Mn(C4H4N2)2(SeCN)2 (C2/m): theory against experiment

Volume
- calculated, r2SCAN+rVV10: 12.43 Å³/atom
- experiment: 13.11 Å³/atom (293 K, diffraction)